DFT results

hexagonal MnIn (P6/mmm, No. 191), ε_[11-20] = +1%, uniaxial | r²SCAN | N(E) within ~0.2 eV of EF 0.482 states/eV per atom | spin polarization P close to the Fermi level -41.45 % | maximum atom-resolved spin moment 3.914 μB | E(ε) − E(0) 0.745 meV atom⁻¹ | σ (uniaxial, tension positive) 1.149 GPa
ThCr2Si2-type LaCo₂P₂ | r²SCAN | N(E) within ~0.2 eV of EF 0.597 states/eV per atom | spin polarization P close to the Fermi level 20.26 % | maximum atom-resolved spin moment 0.683 μB [measured: ordered moment = 0.44 μB (tetragonal ThCr2Si2-type, for Co, neutron powder diffraction)]